When cubic Pd<sub>12</sub>W (Im-3) is calculated with HSE06, the DOS near E<sub>F</sub> (about ±0.4 eV) is 0.679 states/eV per atom, the shear modulus (VRH average) is 52.31 GPa, the aggregate Young's modulus Y (VRH) is 141.7 GPa, the elastic modulus C<sub>11</sub> is 250.5 GPa, the elastic modulus C<sub>12</sub> is 118.7 GPa and the elastic modulus C<sub>44</sub> is 44.79 GPa.
Experiment gives unstrained MnCoSi (Pnma) an ordered moment of 2.2 μB (powder, for Mn, neutron diffraction). When orthorhombic MnCoSi (Pnma) (+1% biaxial strain in the (001) plane) is calculated with AM05+SOC, the DOS near E<sub>F</sub> (about ±0.4 eV) is 0.724 states/eV per atom, the maximum local spin moment is 2.772 μB and the largest magnitude of the atomic orbital moment μ<sub>L</sub> is 0.030 μB.
When tetragonal RuTlCsBr<sub>6</sub> (I-4m2) is calculated with N12, the DOS near E<sub>F</sub> (about ±0.4 eV) is 0.491 states/eV per atom, the spin polarisation near the Fermi level is -79.66 % and the maximum local spin moment is 1.352 μB.
When monoclinic AlGa<sub>5</sub>N<sub>2</sub>As<sub>4</sub> (Cm) (+3% axial strain along [001] at fixed cross-section) is calculated with HSE06, the DOS near E<sub>F</sub> (about ±0.4 eV) is 0.020 states/eV per atom.